Computed values

monoclinic Na$_{6}$Si$_{2}$Se$_{7}$ in C2/c by r2SCAN+rVV10 -> volume 25.1 Å³/atom; vs experimental value: volume 25.80 Å³/atom (diffraction)
tetragonal TaCoAu in I4mm by r2SCAN -> elastic constant (C11) 275 GPa, elastic constant (C12) 204 GPa, elastic constant (C13) 164 GPa, elastic constant (C33) 305 GPa, elastic constant (C44) 104 GPa, elastic constant (C66) 153 GPa
monoclinic Tc$_{2}$O$_{2}$F$_{3}$ in C2/c by r2SCAN -> energy above hull 0.0 meV/atom, cohesive energy 5.02 eV/atom, density 5.84 g/cm³
monoclinic BaAu$_{2}$GeTe$_{2}$Se$_{2}$ in C2 by r2SCAN+rVV10 -> band centre from the valence band top (filled shells, Se 4p) -3.21 eV
orthorhombic NbMnP in Pnma by r2SCAN -> field gradient Vzz (Nb) -2.61 ×10²¹ V/m², field gradient's asymmetry (Nb) 0.08, quadrupole coupling size (Nb) 20.2 MHz, highest NQR line (Nb) 3.37 MHz, field gradient Vzz (Mn) 2.04 ×10²¹ V/m², field gradient's asymmetry (Mn) 0.31
rhombohedral TlTbS$_{2}$ in R$\bar{3}$m by r2SCAN+rVV10 shifted to the HSE06 gap -> refractive index at 589 nm (across c) 2.73, refractive index at 589 nm (along c) 2.82
monoclinic Ce$_{2}$AlGe$_{6}$ in C2/m by r2SCAN -> states at the Fermi level per eV per atom of its element (Ce 5d) 0.40, states at the Fermi level per eV per atom of its element (Ce 4f) 0.65, states at the Fermi level per eV per atom of its element (Al 3p) 0.073, states at the Fermi level per eV per atom of its element (Ge 4s) 0.042, states at the Fermi level per eV per atom of its element (Ge 4p) 0.14
hexagonal Ba$_{2}$Au$_{2}$BiSb in P$\bar{6}$m2 by r2SCAN+rVV10 -> states at the Fermi level 0.037 per eV per atom
Sn2S3 in P21/m by r2SCAN+rVV10 -> bulk modulus 33 GPa
monoclinic V$_{2}$MnPd$_{6}$ in C2/m by r2SCAN -> quadrupole coupling size (Mn) 18.1 MHz, highest NQR line (Mn) 5.41 MHz
LiSrPuO5 in C2/c by r2SCAN -> mean electron effective mass 5.40 m_e
orthorhombic Y$_{3}$CBi in Cmmm by r2SCAN -> states at the Fermi level 0.50 per eV per atom
cubic Sr$_{2}$MnFeO$_{6}$ in Fm$\bar{3}$m by r2SCAN+U -> formation energy -2.37 eV/atom
hexagonal Nb$_{2}$Cr$_{3}$Ir in P6$_{3}$/mmc by r2SCAN -> states at Fermi level with spin-orbit coupling 0.83 per eV per atom, cohesive energy with spin-orbit coupling 5.04 eV/atom
orthorhombic Ti$_{6}$FeRu$_{5}$ in Immm by r2SCAN -> interband ε2 (3 eV) 27, interband ε2 (5 eV) 14
rhombohedral Ce$_{5}$Gd$_{2}$O$_{13}$ in R3m by r2SCAN -> mean electron effective mass 12.00 m_e
Al2Ge2O7 in C2/m by HSE06 -> calculated least direct gap 5.75 eV, calculated band gap with spin-orbit coupling 5.70 eV
cubic ScFe$_{4}$Ru in F$\bar{4}$3m by r2SCAN -> reflectance (450 nm) 55 %, reflectance (550 nm) 60 %, reflectance (633 nm) 66 %, reflectance (650 nm) 65 %
CeRh6Si4 in P-6m2 by r2SCAN -> hydrostatic bulk modulus 216 GPa
rhombohedral Sr$_{2}$Au$_{6}$Al$_{3}$ in R$\bar{3}$c by r2SCAN -> nearest neighbours (Au–Al) 2.60 Å, nearest neighbours (Sr–Au) 3.26 Å
monoclinic C$_{13}$H$_{14}$Cl$_{2}$N$_{4}$OZn in P2/c by r2SCAN+rVV10 -> electrons per atom (filled shells, N 2p) 3.7, band centre from the valence band top (filled shells, N 2p) -4.62 eV, electrons per atom (filled shells, H 1s) 0.7, band centre from the valence band top (filled shells, H 1s) -5.75 eV, electrons per atom (filled shells, Cl 3p) 5.7, band centre from the valence band top (filled shells, Cl 3p) -1.01 eV
monoclinic YGaO$_{3}$ in C2/c by r2SCAN -> bulk over shear modulus 2.56, longitudinal sound speed 6.05 km/s, transverse sound speed 3.07 km/s, mean sound speed 3.44 km/s, Debye temperature 432 K, minimum lattice thermal conductivity 1.2 W/(m K)
orthorhombic BaEuZnTe$_{3}$ in Cmcm by r2SCAN+rVV10 -> quadrupole coupling size (Eu) 20.6 MHz, highest NQR line (Eu) 5.55 MHz, field gradient Vzz (Zn) -3.28 ×10²¹ V/m², field gradient's asymmetry (Zn) 0.58, quadrupole coupling size (Zn) 9.67 MHz, highest NQR line (Zn) 2.74 MHz
monoclinic MnSnSbO$_{6}$ in C2/c by r2SCAN+U -> magnetisation 0.45 T